DFT results

## Ga5AlP6 (Pm), -3% biaxial strain in the (001) plane
HSE06@PBE results
computed Eg^dir: 1.895 eV

## Zr3Hf3C2N2 (Pm), under biaxial strain of -0.8% in the (010) plane
DFT (LDA) results
atomic volume: 13.9 Å^3/atom

## indium(II) sulfide (C2/m)
PBE+D3(BJ) results
atomic volume: 23.0 Å^3/atom
experimental value: InS (Pnnm): volume 23.29 Å³/atom (diffraction)

## bct elemental tin (I4/mmm)
DFT (LDA) results
computed band gap: 0.00 eV
experimental value: Sn (α (gray tin)): band gap 0.0 eV

## beta-divanadium nitride
DFT-PBEsol results
formation energy per atom: -1.08 eV/atom
experimental value: formation enthalpy -264.5 kJ/mol (298 K)

## Mg2Cl3Br (P3m1)
PET-OMat-S+D3(BJ) (machine-learned potential) results
bulk modulus: 26 GPa

## lead zirconate titanate 50/50 (Pmm2), +1.12% [100]/[001] shear strain
MACE-MPA-0 (machine-learned potential) results
energy relative to the unstrained structure: 0.092 meV per atom
tangential stress: 0.185 GPa

## MoVS2Se2 (P-6m2), on the lattice of MoReS2Se2
DFT (LDA) results
density of states within about 0.2 eV of the Fermi energy: 0.548 states/eV per atom
electron spin polarization in an energy window around EF: -22.94 %
highest spin moment of any atom: 0.345 Bohr magnetons

## GaAlSc2O6 (Cm)
rSCAN results
average electron effective mass: 0.60 mₑ

## HfSeTe, sheet, biaxial strain ε∥ = +2.4%
DFT-PBE results
mean nearest-neighbor separation: 2.774 Å
vertical height h between the lowest and highest atoms: 3.252 Å
minimum first-shell distance around Se: 2.700 Å
largest Se–ligand distance in the first coordination shell: 2.700 Å

## In2B3As5 (Imm2)
PET-OMAD-S (machine-learned potential) results
bulk modulus: 89 GPa

## Nb2LiKO6 (R3), under biaxial strain of -3% in the (0001) plane
DFT-PBE results
cell parameter a: 5.196 Å
c: 19.23 Å
ρ: 3.633 g cm⁻³
mean nearest-neighbor separation: 1.966 Å
minimum first-shell distance around K: 2.693 Å
largest K–ligand distance in the first coordination shell: 2.829 Å

## Ti3SrBa2O9 (Pm), under biaxial strain of -2.4% in the (001) plane
WC results
orientationally averaged effective hole mass (harmonic average): 1.237 mₑ

## hexagonal barium titanium oxide (P63/mmc)
DFT-PBE results
atomic volume: 13.5 Å^3/atom
experimental value: volume 13.21 Å³/atom (296 K, diffraction)

## In2SeS, sheet, +1.2% uniaxial strain along the shortest lattice vector
PBE+D3 results
remark: doubtful
ionization potential (IP): 6.11 eV

## HfSi5C6 (P3m1)
DFT-PBE results
formation energy per atom: -0.17 eV/atom

## Ge3C (P3m1)
DFT-PBE results
lowest zone-center optical phonon frequency (negative if imaginary): 66.60 cm-1

## Al2YLaO6 (P-3m1)
SevenNet-0 (machine-learned potential) results
lowest zone-center optical phonon frequency (negative if imaginary): 98.05 cm-1

## NaGe5 (P-421m), uniaxial strain ε = -1% along [110]
MACE-MPA-0 (machine-learned potential) results
atomic volume: 21.7 Å^3/atom

## tantalum(V) oxide (Pmm2), uniaxial strain ε = +0.5% along [001]
DFT-PBEsol results
average electron effective mass: 0.57 mₑ

## SnMoS2Se2, sheet, with the lattice vectors of ZrSnS2Se2
DFT-HSE06 results
computed band gap: 0.00 eV

## AgLiS (F-43m)
PBE+D3(BJ) results
atomic volume: 17.0 Å^3/atom

## Sn3Ge3N8 (P-6)
PBE+D3(BJ) results
computed Eg^dir: 0.936 eV

## TaScCl8 (P2), +2.25% [010]/[100] shear strain
PBE+D3(BJ) results
energy relative to the unstrained structure: 0.426 meV per atom
tangential stress: 0.228 GPa